Q: What does PBE give for cubic GaCrSe$_2$ [Fd$\bar{3}$m, #227]?
A: The largest atomic moment is 2.99 μB, the magnetisation is 0.43 T, the size of the spin polarisation at Fermi level is 68 % and the lead of parallel spins over the best other order is 5 meV per magnetic atom.

Q: What does HSE06 give for rocksalt NiO?
A: The volume is 9.1 Å³/atom.
In the lab, it shows a volume of 9.08 Å³/atom (diffraction).

Task: estimate the PBE result for NiVSe [Pnma].
Answer: bulk modulus 115 GPa

Q: What does PBE give for rhombohedral LuScO$_3$ [R$\bar{3}$, #148]?
A: The calculated band gap is 4.44 eV.